Calculated properties

Formula  Symmetry  Case  Theory  Result  lab value
Al4PN3  P-43m, #215  -  DFT-PBEsol  unit cell dimension a 4.656 Å  -
SnSSe  P21/m, #11  -  PBE+D3(BJ)  unit cell dimension a 5.916 Å; b-axis lattice constant 3.752 Å; lattice constant c 6.484 Å; crystal density 5.300 g/cm³; average nearest-neighbor distance 2.629 Å; conventional unit-cell parameter β 90.53 degrees  -
CuAu-ordered AlInAs2  P-4m2, #115  Sn atom occupying an In lattice site (Sn_{In}), dopant: Sn, 12.5%  DFT-PBEsol  unit cell dimension a 4.164 Å; lattice constant c 5.912 Å; avg. dopant–NN distance (4 neighbors) 2.672 Å; atomic volume change ΔΩ/Ω0 0.920 %  -
indium gallium arsenide InGa7As8  P1, #1  -  DFT-PBEsol  unit cell dimension a 4.026 Å; b-axis lattice constant 7.767 Å; lattice constant c 12.55 Å  -
lanthanum lead tin oxide La2PbSnO6  R-3, #148  -  DFT-PBE  unit cell dimension a 6.220 Å; lattice constant c 14.84 Å  -
hafnium titanium tin sulfide HfTiSn2S8  P1, #1  -  PBE+D3(BJ)  unit cell dimension a 3.574 Å; b-axis lattice constant 6.302 Å; lattice constant c 12.03 Å  -
indium gallium nitride In2GaN3  I-4m2, #119  -  DFT-PBE  unit cell dimension a 3.441 Å; lattice constant c 14.75 Å; crystal density 6.490 g/cm³; average nearest-neighbor distance 2.090 Å; smallest interatomic separation 2.012 Å  -
WTaSi2C4  P3m1, #156  -  DFT-r2SCAN  unit cell dimension a 3.169 Å; lattice constant c 10.98 Å  -
indium aluminum nitride InAlN2  I-42d, #122  biaxially strained by +1.2% in the ordered crystal's own (001) plane  DFT-PBEsol  unit cell dimension a 4.756 Å; lattice constant c 9.064 Å  -
FeB-type TiSi  Pnma, #62  -  DFT-PBE  unit cell dimension a 6.536 Å; b-axis lattice constant 3.644 Å; lattice constant c 5.008 Å  a = 6.55, b = 3.64, c = 4.99 Å (published cell of synthetic TiSi, on the paper's own axes)
Ga3Sb2P  Imm2, #44  Te atom occupying a P lattice site (Te_{P}), dopant: Te, 20%  DFT-r2SCAN  unit cell dimension a 4.288 Å; b-axis lattice constant 12.57 Å; lattice constant c 5.894 Å; avg. dopant–NN distance (4 neighbors) 2.725 Å; atomic volume change ΔΩ/Ω0 3.181 %  -
La3SiI5  P-1, #2  -  DFT-r2SCAN  unit cell dimension a 8.503 Å; b-axis lattice constant 9.954 Å; lattice constant c 10.09 Å; crystal density 4.676 g/cm³; average nearest-neighbor distance 3.016 Å; smallest interatomic separation 2.184 Å  -
indium gallium aluminum antimonide In3GaAlSb5  R3m, #160  -  DFT-r2SCAN  unit cell dimension a 4.526 Å; lattice constant c 55.43 Å  -
ZnCd3S3Se  Ima2, #46  In atom occupying a Zn lattice site (In_{Zn}), on 1 of 4 sublattice sites  DFT-PBEsol  unit cell dimension a 8.222 Å; b-axis lattice constant 8.242 Å; lattice constant c 11.64 Å; avg. dopant–NN distance (4 neighbors) 2.569 Å; atomic volume change ΔΩ/Ω0 2.623 %  -
Bi2Al4O9  Pbam  -  DFT-PBEsol  unit cell dimension a 7.692 Å; b-axis lattice constant 8.153 Å; lattice constant c 5.708 Å  a = 7.72, b = 8.108, c = 5.703 Å (rotating-crystal X-ray diffraction, on the paper's own axes)
Zr3CN2  P-3m1, #164  -  DFT-PBEsol  unit cell dimension a 3.254 Å; lattice constant c 7.941 Å; crystal density 7.153 g/cm³; average nearest-neighbor distance 2.283 Å; smallest interatomic separation 2.274 Å  -
Al4As3P  P-43m  -  DFT-r2SCAN  unit cell dimension a 5.625 Å  -
hafnium zirconium oxide HfZrO4  P-4m2, #115  -1% biaxial strain in the (001) plane  DFT-PBEsol  unit cell dimension a 3.533 Å; lattice constant c 5.177 Å  -
SbAsF6  Pm, #6  Si atom occupying an As lattice site (Si_{As}), on 1 of 4 sublattice sites  PBE+D3(BJ)  unit cell dimension a 4.435 Å; b-axis lattice constant 7.242 Å; lattice constant c 4.483 Å; avg. dopant–NN distance (3 neighbors) 1.633 Å; atomic volume change ΔΩ/Ω0 0.242 %  -
Al7AsSb6  R3m  -  DFT-r2SCAN  unit cell dimension a 4.325 Å; lattice constant c 74.11 Å  -
hafnium selenide HfSe2  P21/c, #14  -  DFT-r2SCAN  unit cell dimension a 6.389 Å; b-axis lattice constant 6.682 Å; lattice constant c 6.634 Å; crystal density 7.986 g/cm³; average nearest-neighbor distance 2.663 Å; conventional unit-cell parameter β 98.90 degrees  HfSe2 (P-3m1): density = 7.46 g/cm³
indium gallium selenide InGaSe2  P-6m2, #187  Sn atom occupying a Ga lattice site (Sn_{Ga}), on 1 of 8 sublattice sites  PBE+D3(BJ)  unit cell dimension a 3.927 Å; lattice constant c 16.31 Å; avg. dopant–NN distance (4 neighbors) 2.672 Å; atomic volume change ΔΩ/Ω0 1.275 %  -
CdI2-type MgBr2  P-3m1  S substituting for Br, under -0.5% of biaxial strain in the (0001) plane, 1 in 18  PBE+D3(BJ)  unit cell dimension a 3.795 Å; lattice constant c 6.228 Å; avg. dopant–NN distance (3 neighbors) 2.488 Å; atomic volume change ΔΩ/Ω0 -0.876 %  -
Au2CuSn3  P-3m1  Ag substituting for Au (next to 2 Cu and 6 Sn), 25% Ag  DFT-PBEsol  unit cell dimension a 4.260 Å; lattice constant c 16.08 Å; avg. dopant–NN distance (8 neighbors) 2.793 Å; atomic volume change ΔΩ/Ω0 -0.098 %  -